Crystal, Symmetry, System, Functional, Remark, Result, experimental value
trigonal HfSn₂S₅Se, #156, "chlorine-for-selenium substitution, 1 out of 4", r2SCAN+D3(BJ), -, cell length a 3.677 Å; c lattice constant 17.97 Å; average distance from the dopant site to its 3 nearest neighbors 2.737 Å; ΔV_atom/V_atom 0.027 %, -
C14 Mg2Y, P63/mmc, -, GGA-PBEsol, -, cell length a 6.005 Å; c lattice constant 9.736 Å, a = 6.037 Å (MgZn2 type)
trigonal TaMoS₂Se₂, #156, "nitrogen-for-sulfur substitution (next to 3 Ta), 1 out of 8", PBE+D3(BJ), -, cell length a 3.273 Å; c lattice constant 12.39 Å; average distance from the dopant site to its 3 nearest neighbors 2.013 Å; ΔV_atom/V_atom -0.790 %, -
orthorhombic ordered Ge₀.₂₅Si₀.₇₅O₂, #71, "silver-for-silicon substitution (site 1 of 2), 1 out of 9", GGA-PBEsol, -, cell length a 5.556 Å; b lattice parameter 6.044 Å; c lattice constant 6.111 Å; average distance from the dopant site to its 6 nearest neighbors 1.994 Å; ΔV_atom/V_atom 3.702 %, -
trigonal Ga₃AsSb₂, #156, "tellurium-for-antimony substitution (site 1 of 2), 1 out of 8", GGA-PBE, -, cell length a 4.320 Å; c lattice constant 10.53 Å; average distance from the dopant site to its 4 nearest neighbors 2.778 Å; ΔV_atom/V_atom 1.591 %, -
tetragonal Pb₃SnS₄, #123, "iodine-for-sulfur substitution (next to 6 Pb), I doping level: 6.25%", GGA-PBE, -, cell length a 4.263 Å; c lattice constant 12.04 Å; average distance from the dopant site to its 6 nearest neighbors 3.230 Å; ΔV_atom/V_atom 2.803 %, -
GaS, -, "antimony-for-sulfur substitution in a sheet, 1 out of 18", GGA-PBE, -, cell length a 3.692 Å; thickness d from the bottommost to the topmost atom 5.037 Å; average distance from the dopant site to its 3 nearest neighbors 2.587 Å; areal strain based on area per atom 2.582 %, -
orthorhombic ordered MoSe₀.₅Te₁.₅, #25, "antimony-for-tellurium substitution (site 1 of 3), 1 out of 12", rev-vdW-DF2, -, cell length a 3.471 Å; average distance from the dopant site to its 3 nearest neighbors 2.777 Å, -
cubic NiO, #225, "chromium-for-nickel substitution, 1 out of 16", GGA-PBE, not the ground state, cell length a 4.224 Å; average distance from the dopant site to its 6 nearest neighbors 2.038 Å; ΔV_atom/V_atom 0.774 %, -
TiWSi4, F222, -, DFT-LDA, -, cell length a 4.623 Å; b lattice parameter 8.148 Å; c lattice constant 8.480 Å; crystallographic density Dx 7.153 g/cc; mean distance to the closest neighbouring atom 2.490 Å; closest atom–atom distance 2.468 Å, -
monoclinic ordered WS₀.₇₅Se₁.₂₅, #6, -, PBE+D3(BJ), -, cell length a 5.596 Å; b lattice parameter 3.232 Å; c lattice constant 12.55 Å, -
monoclinic MgAl, #10, "lithium-for-magnesium substitution (13-fold site), Li doping level: 16.7%", GGA-PBEsol, -, cell length a 5.142 Å; b lattice parameter 2.992 Å; c lattice constant 7.464 Å; average distance from the dopant site to its 13 nearest neighbors 3.058 Å; ΔV_atom/V_atom -3.237 %, -
WMoSeTe3, P3m1, "Bi substituting for Se, 1 in 4", rev-vdW-DF2, -, cell length a 3.505 Å; c lattice constant 13.76 Å; average distance from the dopant site to its 3 nearest neighbors 2.827 Å; ΔV_atom/V_atom 1.272 %, -
rhombohedral ordered Sn₀.₅Si₀.₅C, #160, -, GGA-PBE, -, cell length a 3.349 Å; c lattice constant 16.50 Å, -
orthorhombic ordered Zr₀.₂₅Ti₀.₇₅O₂, #21, "niobium-for-titanium substitution (site 2 of 2), 1 out of 9", GGA-PBE, -, cell length a 5.485 Å; b lattice parameter 9.998 Å; c lattice constant 5.491 Å; average distance from the dopant site to its 6 nearest neighbors 1.991 Å; ΔV_atom/V_atom 1.170 %, -
rhombohedral ordered InP₀.₅Sb₀.₅, #160, "silicon-for-indium substitution (next to 3 P and 1 Sb), 1 out of 14", GGA-PBE, -, cell length a 4.447 Å; c lattice constant 21.64 Å; average distance from the dopant site to its 4 nearest neighbors 2.457 Å; ΔV_atom/V_atom -1.272 %, -
trigonal ordered Mg₀.₅Cd₀.₅S₀.₅Te₀.₅, #156, "+1% biaxial strain in the (0001) plane, indexed on the ordered cell", GGA-PBE, -, cell length a 4.427 Å; c lattice constant 7.090 Å, -
trigonal PtTe₂, #164, "bismuth-for-tellurium substitution, 1 out of 18", PBE+D3(BJ), -, cell length a 4.055 Å; c lattice constant 5.100 Å; average distance from the dopant site to its 3 nearest neighbors 2.782 Å; ΔV_atom/V_atom 0.643 %, -
Be, P63/mmc, -, GGA-PBE, -, cell length a 2.265 Å; c lattice constant 3.564 Å; crystallographic density Dx 1.891 g/cc; mean distance to the closest neighbouring atom 2.210 Å; avg. distance from Be to its 12 NNs 2.238 Å, "a = 2.29, c = 3.58 Å (hcp, 298 K), density 1.84 g/cm³ (fibre)"
TiO2, P3121, "Nb substituting for Ti, 1 in 9", GGA-PBEsol, -, cell length a 5.758 Å; c lattice constant 6.318 Å; average distance from the dopant site to its 4 nearest neighbors 1.851 Å; ΔV_atom/V_atom 2.069 %, -
trigonal HfPtSe₄, #164, "lanthanum-for-platinum substitution, 1 out of 4", r2SCAN+D3(BJ), -, cell length a 3.744 Å; c lattice constant 12.27 Å; average distance from the dopant site to its 6 nearest neighbors 2.907 Å; ΔV_atom/V_atom 6.074 %, -
Hf6O, P-31c, "C substituting for O, 25% C", r2SCAN meta-GGA, -, cell length a 5.559 Å; c lattice constant 10.24 Å; average distance from the dopant site to its 6 nearest neighbors 2.263 Å; ΔV_atom/V_atom 0.818 %, -
monoclinic ordered Sc₀.₅Al₀.₅N, #12, -, GGA-PBE, -, cell length a 13.46 Å; b lattice parameter 3.033 Å; c lattice constant 6.043 Å; crystallographic density Dx 4.142 g/cc; mean distance to the closest neighbouring atom 2.097 Å; lattice parameter β (conventional cell) 103.0 °, -
orthorhombic P₂O₅, #43, -, GGA-PBEsol, -, cell length a 8.134 Å; b lattice parameter 16.43 Å; c lattice constant 5.396 Å, "a = 8.115, b = 16.314, c = 5.265 Å (diffraction, on the paper's own axes)"